{"formula": "tetragonal Cs2PdI6(100) slab", "sg": "I4/mmm", "case": "thickness t = 9.2 Å", "xc": "PET-MAD-S 1.6 (machine-learned potential)", "surface energy γ [J m⁻²]": 0.1}
{"formula": "orthorhombic NbTi3O8", "sg": "Cmmm", "case": "neutral Ti monovacancy (site 2 of 2), pure-element reservoirs, 24-atom supercell", "xc": "GGA-PBEsol", "defect formation enthalpy ΔH_f [eV]": 9.4}
{"formula": "Pb2SeTe", "sg": "P-1", "case": "P substituting for Se, 1 in 8", "xc": "r²SCAN+rVV10", "computed width of the largest electronic gap close to E_F [eV]": 0.777, "computed occupied-unoccupied gap [eV]": 0.000, "lab value": "undoped PbSe0.5Te0.5 (alloy, Fm-3m): band gap 0.3 eV (300 K, optical gap)"}
{"formula": "monoclinic GeCSi6(010) slab", "sg": "Cm", "case": "thickness t = 3.7 Å", "xc": "LDA", "E_vac − E_CBM [eV]": 4.4}
{"formula": "hexagonal tantalum(IV) selenide", "sg": "P63/mmc", "case": "sheet, 1 monolayer", "xc": "optB88-vdW", "heat of formation [eV/atom]": -0.8}
{"formula": "rhombohedral TiNbC2", "sg": "R-3m", "case": "substitutional B on the C site, x_B = 7.14%", "xc": "r²SCAN", "lattice constant a [angstrom]": 3.129, "lattice parameter c [angstrom]": 15.28, "average distance from the dopant site to its 6 nearest neighbors [angstrom]": 2.238, "volumetric strain based on volume per atom [%]": 0.678}
{"formula": "tetragonal Zr2GeSiO8", "sg": "I-4", "case": "neutral Si-on-Zr antisite defect (site 2 of 2), supercell size: 24 atoms", "xc": "GGA-PBE", "mean outward displacement of first-shell atoms from the defect site [angstrom]": -0.041, "maximum change in position of a host atom [angstrom]": 0.356}
{"formula": "monoclinic indium pyrosilicate(110) slab", "sg": "C2/m", "case": "thickness t = 10.4 Å", "xc": "HSE06@PBE", "E_vac − E_CBM [eV]": 4.5}
{"formula": "monoclinic Ti4CrMoN6", "sg": "C2/m", "xc": "r²SCAN", "remark": "doubtful: it includes the strain energy of another functional's geometry", "heat of formation [eV/atom]": -1.5}
{"formula": "monoclinic ScInSi2O7", "sg": "C2", "xc": "LAK", "remark": "doubtful: it includes the strain energy of another functional's geometry", "heat of formation [eV/atom]": -3.1}
{"formula": "monoclinic GeSiO4", "sg": "P21/c", "xc": "HSE06", "computed min. direct gap [eV]": 4.519}
{"formula": "orthorhombic AuGa(001) slab", "sg": "Pnma", "case": "thickness t = 9.4 Å", "xc": "r²SCAN", "WF [eV]": 4.3}
{"formula": "TaNbAl6", "sg": "C2/m", "case": "(010) surface, 7.7 Å film", "xc": "GGA-PBE", "density of states within about 0.2 eV of the Fermi energy [states/eV per atom]": 0.566}
{"formula": "trigonal Pt2Ga3(0001) slab", "sg": "P-3m1", "case": "thickness t = 15.7 Å", "xc": "PET-MAD-S 1.6 (machine-learned potential)", "surface energy γ [J m⁻²]": 1.2}
{"formula": "tetragonal TiRuO4", "sg": "P-421m", "case": "substitutional N on the O site (next to 1 Ru and 2 Ti), x_N = 6.25%", "xc": "r²SCAN", "lattice constant a [angstrom]": 4.636, "lattice parameter c [angstrom]": 5.915, "average distance from the dopant site to its 3 nearest neighbors [angstrom]": 2.061, "volumetric strain based on volume per atom [%]": 1.147}
{"formula": "Tl4HF3", "case": "sheet", "xc": "MS2", "remark": "doubtful: the cell and its end members may not have kept one structure", "mixing energy relative to isostructural TlF and TlH sheets [meV/atom]": 5.088}
{"formula": "TiGeSi", "sg": "Fdd2", "case": "(010) surface, 10.8 Å film", "xc": "r²SCAN", "density of states within about 0.2 eV of the Fermi energy [states/eV per atom]": 0.610}
{"formula": "tetragonal NaGaSe2(101) slab", "sg": "I4/mcm", "case": "thickness t = 7.4 Å", "xc": "optB88-vdW", "VBM depth below vacuum [eV]": 5.4}
{"formula": "rhombohedral CoFe(10-10) slab", "sg": "R-3m", "case": "thickness t = 4.3 Å", "xc": "GGA-PBEsol", "remark": "doubtful", "density of states within about 0.2 eV of the Fermi energy [states/eV per atom]": 1.143, "spin polarization P close to the Fermi level [%]": -65.25, "largest single-site spin moment (m_max) [Bohr magnetons]": 2.801}
{"formula": "trigonal CaCd2As2(11-20) slab", "sg": "P-3m1", "case": "thickness t = 8.7 Å", "xc": "GGA-PBEsol", "mean nearest-neighbour distance [angstrom]": 2.721, "film thickness measured between the outermost atomic centers [angstrom]": 6.896, "minimum interatomic distance [angstrom]": 2.654}
{"formula": "Ti3Sn", "sg": "Pm-3m", "case": "(111) surface, 9.6 Å film", "xc": "LDA", "remark": "doubtful: it includes the strain energy of another functional's geometry", "surface energy γ [J m⁻²]": 1.7}
{"formula": "rhombohedral In2GaAlO6", "sg": "R3", "case": "substitutional Cd on the Ga site, 1/4 substitution", "xc": "PBE+D3(BJ)", "remark": "doubtful: it includes the strain energy of another functional's geometry", "substitution energy E_sub [eV]": 3.9}
{"formula": "tetragonal ScYN2(110) slab", "sg": "P4/mmm", "case": "thickness t = 9.4 Å", "xc": "vdW-DF-C09", "WF [eV]": 3.0}
{"formula": "monoclinic Ni2GeSi", "sg": "P21", "xc": "MACE-MPA-0 (machine-learned potential)", "Voigt–Reuss–Hill shear modulus [GPa]": 44.58, "E_VRH [GPa]": 122.2}
{"formula": "orthorhombic AuCuSb", "sg": "Pmm2", "case": "neutral Sb interstitial, pure-element reservoirs, 24-atom supercell", "xc": "GGA-PBE", "remark": "doubtful: it includes the strain energy of another functional's geometry", "defect formation enthalpy ΔH_f [eV]": 3.9}
{"formula": "rhombohedral aluminum(III) oxide(11-20) slab", "sg": "R-3", "case": "thickness t = 7.2 Å", "xc": "RPBE", "remark": "doubtful: it includes the strain energy of another functional's geometry", "surface energy γ [J m⁻²]": 1.4, "lab value": "Al2O3 (phase not stated): mean surface energy 0.9 J/m²"}
{"formula": "orthorhombic Fe2CoNi(100) slab", "sg": "Pmma", "case": "thickness t = 7.0 Å", "xc": "WC", "density of states within about 0.2 eV of the Fermi energy [states/eV per atom]": 1.180, "spin polarization P close to the Fermi level [%]": -55.67, "largest single-site spin moment (m_max) [Bohr magnetons]": 2.860}
{"formula": "NiAl3", "sg": "C2/m", "xc": "WC", "density of states within about 0.4 eV of the Fermi energy [states/eV per atom]": 0.354}
{"formula": "monoclinic SiCO4(010) slab", "sg": "Cc", "case": "thickness t = 7.8 Å", "xc": "GGA-PBE", "E_vac − E_CBM [eV]": 2.9}
{"formula": "monoclinic nickel tungsten oxide(001) slab", "sg": "P2/c", "case": "thickness t = 7.4 Å", "xc": "GGA-PBEsol", "largest single-site spin moment (m_max) [Bohr magnetons]": 1.538}
{"formula": "monoclinic GaAlO3", "sg": "C2/m", "case": "(100) surface, 11.8 Å film", "xc": "rSCAN", "remark": "doubtful: it includes the strain energy of another functional's geometry", "surface energy γ [J m⁻²]": 0.7}
{"formula": "hexagonal ScCd3", "sg": "P63/mmc", "xc": "LDA", "density of states within about 0.4 eV of the Fermi energy [states/eV per atom]": 0.594}